Computed values

With r2SCAN, we obtain for Sc₂CF₂ (P3̄m1) a wavenumber of the lowest-lying optical phonon at the Brillouin zone centre (negative if imaginary) of 183.6 cm-1, a directionally averaged lattice thermal conductivity κ_L at 300 K of 15.38 W m-1 K-1, a lattice thermal conductivity perpendicular to the c axis at 300 K of 20.78 W m-1 K-1 and an isotropic average of the lattice thermal conductivity tensor at 300 K in the absence of isotopic disorder of 15.38 W m-1 K-1.
With HSE06, we obtain for Pt₂CoAl (P4/mmm) a cell volume per atom of 14.0 Å³/atom.
Calculations on Ba2Au3Ga (Pmm2) with HSE12 yield a wavenumber of the lowest-lying optical phonon at the Brillouin zone centre (negative if imaginary) of 47.99 cm-1.
Calculations on TiSe₂Cl₂ (P1̄) with PET-OMAD-S+D3(BJ) (machine-learned potential) yield a cell volume per atom of 20.9 Å³/atom.
Calculations on BeAg2TiS4 (I-42m) with HSE06 yield a crystallographic density D_x of 4.095 g/cc, an average nearest-neighbor distance of 2.260 Å, a lattice parameter along the a axis of 5.259 Å, a cell length c of 11.75 Å and a mean bond length between the Ti site and its 4 nearest neighbours of 2.281 Å.
With HISS, we obtain for Mg₅CdZn₄Sn₂ (I4/mmm) a density of states within about 0.4 eV of the Fermi energy of 0.299 states/eV per atom.
Calculations on Ca₃ZnAg₂ (P4/mmm) with WC yield a computed E_g of 0.00 eV.
With PBEsol, we obtain for ZrRuAuZn (I4̄m2) a θ_D^el of 289.1 K.
With rigid-ion Morse (force field), we obtain for MgNiO2 (I41/amd) (-1% biaxial strain in the (001) plane) (remark: not the ground state) a wavenumber of the lowest-lying optical phonon at the Brillouin zone centre (negative if imaginary) of 193.2 cm-1.
With HSE06, we obtain for CaGaAsO (P6₃mc) (at the lattice parameters of CaAlAsO) a computed minimum direct band gap of 2.651 eV.
Calculations on Ag₂Pd₂AuSn (P1) with rev-vdW-DF2 yield a cell volume per atom of 17.0 Å³/atom.
Calculations on MgBeSi₂P₄ (I4̄) with HSE06 yield a computed E_g of 2.01 eV.
With r²SCAN0+SOC, we obtain for Ba₂TlNbO₆ (I4/m) a computed E_g of 4.94 eV.
Calculations on In₂Sc₅TiAg₄ (I4/mmm) with PBEsol yield a cell volume per atom of 19.7 Å³/atom.
Calculations on PtPdSi₄ (P4/mmm) with r2SCAN yield a formation energy from the elements of -0.28 eV atom⁻¹.
Calculations on Ba₂Sr₄Se₃Te₃ (C2/m) with r2SCAN yield a mean Ba–neighbor distance (6 nearest neighbors) of 3.360 Å and a mean Sr–neighbor distance (6 nearest neighbors) of 3.286 Å.
Calculations on TaPt (P4/nmm) (-3% biaxial strain in the (100) plane) with r2SCAN yield a computed E_g of 0.00 eV. Experiment gives unstrained TaPt (phase not stated) a band gap of 0 eV (a metal, no gap).
Calculations on InGa₂BP₄ (R3m) with PBEsol yield a wavenumber of the lowest-lying optical phonon at the Brillouin zone centre (negative if imaginary) of 50.49 cm-1.
With LDA, we obtain for La3ZnGa2 (P4/mmm) a density of states within about 0.2 eV of the Fermi energy of 0.855 states/eV per atom.
Calculations on SrSnF₆ (P312) with r2SCAN yield a formation energy from the elements of -3.32 eV atom⁻¹.
Calculations on VSn₂S₅Se (P3m1) (at the lattice parameters of ZrSn₂S₅Se) with LDA yield a density of states within about 0.2 eV of the Fermi energy of 0.444 states/eV per atom, a spin polarization around the Fermi energy of 85.60 % and a largest local spin magnetic moment μ_spin of 1.223 μB.
Calculations on kesterite Cu₂ZnSnSe₄ (I4̄) with PET-MAD-S 1.6 (machine-learned potential) yield a directionally averaged lattice thermal conductivity κ_L at 300 K of 5.508 W m-1 K-1, a lattice thermal conductivity perpendicular to the c axis at 300 K of 5.443 W m-1 K-1, a κ_ph ∥ c at 300 K of 5.638 W m-1 K-1 and an isotropic average of the lattice thermal conductivity tensor at 300 K in the absence of isotopic disorder of 5.561 W m-1 K-1. As measured, it has a thermal conductivity of 3.2 W/(m K) and a thermal conductivity of 3.75 W/(m K) (at slightly above 300 K, on a pressed powder).
With Stillinger-Weber (force field), we obtain for Cd₃Te₂Se (Cmc2₁) a mixing energy relative to CdSe and CdTe in the P63mc structure of 6.618 meV/atom.
Calculations on VRh (Cmmm) with HSE06 yield a formation energy from the elements of -0.58 eV atom⁻¹.
Calculations on ZrRuBr₆ (P31m) with rVV10 yield a computed E_g of 1.23 eV.
Calculations on AlZn₃ (R3̄m) (+1.5% biaxial strain parallel to (0001)) with r²SCAN-L yield a computed E_g of 0.00 eV.
Calculations on Na₂Cu₂SSe (Amm2) with r²SCAN+D3(BJ)-ATM (remark: without LO-TO splitting) yield a highest Γ-point phonon frequency of 426 cm-1.
Calculations on SnGe₂S₆ (C2/c) (at the lattice parameters of SnGe₂Se₆) with r2SCAN (remark: without LO-TO splitting) yield a highest Γ-point phonon frequency of 396 cm-1.
With HSE06, we obtain for CdNbIr₂ (P4/mmm) a bulk elastic modulus of 183 GPa.
Calculations on TiNbAl₂ (Fm3̄m) (at the lattice parameters of TiNbRu₂) with optB88-vdW yield a mean Fermi speed of 3.785 10⁵ m/s.
With r2SCAN, we obtain for RbHgAuS2 (Cmme) a formation energy from the elements of -0.63 eV atom⁻¹.
With HSE06, we obtain for YMgAl₄ (F4̄3m) a formation energy from the elements of -0.28 eV atom⁻¹.